DFT results

LaYNi<sub>2</sub>Au in Amm2, orthorhombic, 3 + 3 superlattice by DFT (r2SCAN) → E<sub>f</sub> -0.57 eV atom⁻¹
Hg<sub>5</sub>ZnSe<sub>2</sub>Te<sub>4</sub> in P3m1, trigonal by B3LYP → calculated E<sub>g</sub> 0.42 eV
BaAgSb in P6<sub>3</sub>/mmc, hexagonal by DFT (r2SCAN) → C<sub>44</sub> 25.53 GPa, Poisson's ratio ν<sub>H</sub> in the Hill approximation 0.231, isotropic aggregate V<sub>P</sub> 3.579 km s⁻¹, polycrystalline transverse sound velocity 2.118 km s⁻¹, elastic-constant Debye temperature T<sub>D</sub> 220.4 K
PtAlIn in P4/nmm, tetragonal, 1 + 1 superlattice by HSE12s → compression modulus 122 GPa
lead zirconate in Amm2, orthorhombic by MACE-MPA-0+D3(BJ) (machine-learned potential) → atomic volume 15.0 A^3/atom [experimental value: volume 14.36 Å³/atom (diffraction)]
Zn<sub>2</sub>SeS in P-4m2, tetragonal, 4 + 4 superlattice by DFT (PBEsol) → m<sub>h</sub>* (harmonic average over directions) 0.346 mₑ
Y<sub>4</sub>CdAuZn<sub>2</sub> in P2/m, monoclinic, 2 + 2 superlattice by MACE-MPA-0 (machine-learned potential) → compression modulus 61 GPa
InSn in P4/nmm, tetragonal, 2 + 2 superlattice by PET-OMat-S (machine-learned potential) → atomic volume 28.0 A^3/atom
Ti<sub>2</sub>TaNb in Pmm2, orthorhombic, 1 + 1 superlattice by optB88-vdW (remark: doubtful: it includes the strain energy of another functional's geometry) → E<sub>f</sub> 0.05 eV atom⁻¹
NdMnGe in P4/nmm by PET-OMat-S (machine-learned potential) (remark: not the ground state) → E<sub>f</sub> -0.49 eV atom⁻¹
Sc<sub>6</sub>Ru<sub>4</sub>FeCo in P4/mmm, tetragonal, 2 + 2 superlattice by DFT (r2SCAN) (remark: doubtful) → magnetic moment per atom 0.12 Bohr magnetons per atom
Pt<sub>2</sub>Cu<sub>3</sub>Au<sub>3</sub> in P2/m, monoclinic, 1 + 1 superlattice by EAM (force field) → Voigt–Reuss–Hill shear modulus 45.23 GPa, polycrystalline Young's modulus (Hill) 124.3 GPa, Poisson's ratio ν<sub>H</sub> in the Hill approximation 0.374, isotropic aggregate V<sub>P</sub> 3.643 km s⁻¹, polycrystalline transverse sound velocity 1.636 km s⁻¹, elastic-constant Debye temperature T<sub>D</sub> 225.9 K
MnAl<sub>2</sub>Ga in P6<sub>3</sub>/mmc, hexagonal by DFT (r2SCAN) → magnetic moment per atom 0.46 Bohr magnetons per atom
chromium sulfide chloride, atomically thin sheet by rVV10 → maximum site-projected spin moment 2.825 μ_B
Mn<sub>2</sub>SSe<sub>2</sub>, atomically thin sheet by DFT (r2SCAN) → workfunction 5.63 eV
NbWFe<sub>2</sub>Co<sub>8</sub> in P-4m2, tetragonal, 1 + 1 superlattice by DFT (LDA) → magnetic moment per atom 0.84 Bohr magnetons per atom